CoAs<sub>2</sub>O<sub>6</sub> (10-11) (No. 162), slab thickness = 12.1 Å by HISS (remark: not the ground state) => largest local magnetic moment (spin contribution) 2.759 Bohr magnetons
ZnN2H4Te (P21), neutral H vacancy (site 4 of 4), 32-atom cell by r²SCAN+rVV10 (remark: doubtful: differences from other cells or methods may come from unequal k-meshes, smearings or other settings) => largest local magnetic moment (spin contribution) 0.267 Bohr magnetons
FeCo3Ga2 (P4/mmm), (110) surface, 4.0 Å film by HSE12s => largest local magnetic moment (spin contribution) 3.428 Bohr magnetons
TbC3O6H3 (R3m) by HSE06 => largest local magnetic moment (spin contribution) 5.947 Bohr magnetons [measured: ordered moment = 8.86 μB (for Tb, 1.5 K, neutron powder diffraction in a 3 T field)]
TiVCoAl (F-43m) by PBEsol+SOC => largest local magnetic moment (spin contribution) 2.104 Bohr magnetons, highest atom-resolved orbital moment m<sub>L</sub> in absolute value 0.008 Bohr magnetons
Ga<sub>2</sub>Lu<sub>2</sub>B<sub>4</sub>O<sub>11</sub>N (No. 1) by vdW-DF-C09 => largest local magnetic moment (spin contribution) 0.681 Bohr magnetons
AlTiBr<sub>2</sub>Cl<sub>4</sub> (No. 2) by r²SCAN-L => largest local magnetic moment (spin contribution) 0.879 Bohr magnetons
Nb<sub>4</sub>HgTl<sub>11</sub>S<sub>16</sub> (No. 119) by rMS-RPBEl => largest local magnetic moment (spin contribution) 0.290 Bohr magnetons
SiO<sub>2</sub> (No. 182), substitutional Re impurity at the Si site (Re<sub>Si</sub>), 8.33% Re-doped by PBEsol (remark: doubtful: differences from other cells or methods may come from unequal k-meshes, smearings or other settings) => largest local magnetic moment (spin contribution) 0.474 Bohr magnetons
BiNa<sub>2</sub>Cs (No. 166), neutral missing Bi atom (v<sub>Bi</sub>), 32-atom host supercell by r²SCAN => largest local magnetic moment (spin contribution) 0.021 Bohr magnetons
RuLaBa<sub>2</sub>O<sub>6</sub> (No. 2) by GAM (remark: not the ground state; doubtful: differences from other cells or methods may come from unequal k-meshes, smearings or other settings) => largest local magnetic moment (spin contribution) 2.093 Bohr magnetons [measured: ordered moment = 1.96 μB (powder, for Ru, neutron diffraction)]
MnBaP<sub>2</sub>S<sub>8</sub> (11-20) (No. 147), slab thickness = 8.7 Å by LDA => largest local magnetic moment (spin contribution) 3.698 Bohr magnetons
Gd<sub>2</sub>Ge<sub>2</sub>O<sub>7</sub> (No. 12), neutral missing Ge atom (v<sub>Ge</sub>), 33-atom host supercell by PBEsol => largest local magnetic moment (spin contribution) 6.846 Bohr magnetons
TaVO5 (Pnma), C substituting for O (site 3 of 4), 1 in 20 by PBEsol+SOC (remark: doubtful: differences from other cells or methods may come from unequal k-meshes, smearings or other settings) => largest local magnetic moment (spin contribution) 0.649 Bohr magnetons
damiaoite (In<sub>2</sub>Pt), substitutional Co impurity at the In site (Co<sub>In</sub>), 1-in-16 replacement by r²SCAN => largest local magnetic moment (spin contribution) 2.215 Bohr magnetons
Ga<sub>3</sub>MnBa (No. 123) by r²SCAN => largest local magnetic moment (spin contribution) 2.632 Bohr magnetons
LiNbO3-type MgTiO3 (R3c), W substituting for Mg, 1 in 8 by r²SCAN (remark: doubtful: the result may have an error that comes from the set-up or the analysis) => largest local magnetic moment (spin contribution) 1.009 Bohr magnetons
CsGdMnSe3 (Cmcm) by r²SCAN (remark: not the ground state) => largest local magnetic moment (spin contribution) 7.068 Bohr magnetons
BaPr2ZnO5 (I4/mcm) by HSE06 => largest local magnetic moment (spin contribution) 1.879 Bohr magnetons
CrSeI (No. 11), free-standing 2D crystal, layer number N = 1 by LDA => largest local magnetic moment (spin contribution) 3.401 Bohr magnetons
CuCd<sub>2</sub>MgO<sub>4</sub> (No. 65) by PBEsol+U => largest local magnetic moment (spin contribution) 0.625 Bohr magnetons
B2 PdMn, substitutional Ag impurity at the Pd site (Ag<sub>Pd</sub>), 1-in-16 replacement by HSE03 (remark: doubtful: the result may have an error that comes from the set-up or the analysis) => largest local magnetic moment (spin contribution) 4.408 Bohr magnetons
Mn<sub>3</sub>Cd<sub>2</sub>O<sub>8</sub> (No. 12) by r²SCAN (remark: not the ground state) => largest local magnetic moment (spin contribution) 2.687 Bohr magnetons
NiCo<sub>2</sub>AgF<sub>8</sub>, (010) thin film, ≈10-Å-thick layer, indices in the ordered crystal's lattice basis by r²SCAN (remark: not the ground state) => largest local magnetic moment (spin contribution) 2.934 Bohr magnetons
In<sub>2</sub>MnGeO<sub>6</sub> (No. 146) by r²SCAN+rVV10 => largest local magnetic moment (spin contribution) 4.287 Bohr magnetons
VNbO4 (C2/c) by TASK => largest local magnetic moment (spin contribution) 1.919 Bohr magnetons
UO<sub>2</sub>Cl, free-standing 2D crystal by optB86b-vdW+U+SOC => largest local magnetic moment (spin contribution) 0.829 Bohr magnetons, highest atom-resolved orbital moment m<sub>L</sub> in absolute value 1.713 Bohr magnetons
MoO<sub>2</sub>, (111) thin film, ca. 8 Å thick by WC => largest local magnetic moment (spin contribution) 1.429 Bohr magnetons
Cu<sub>3</sub>BaO<sub>4</sub> (No. 65) by HSE06 (remark: doubtful) => largest local magnetic moment (spin contribution) 0.645 Bohr magnetons
CoC<sub>4</sub>N<sub>2</sub>H<sub>8</sub>O<sub>4</sub> (No. 12), free-standing 2D crystal, 2 layers thick by r²SCAN+rVV10 => largest local magnetic moment (spin contribution) 2.646 Bohr magnetons
Sn<sub>4</sub>MnTe<sub>5</sub> (No. 79) by LDA (remark: not the ground state) => largest local magnetic moment (spin contribution) 4.590 Bohr magnetons
Al<sub>3</sub>GaIn<sub>3</sub>P<sub>7</sub> (No. 8), neutral missing In atom (v<sub>In</sub>) (site 1 of 3), 42-atom host supercell by GAM => largest local magnetic moment (spin contribution) 0.356 Bohr magnetons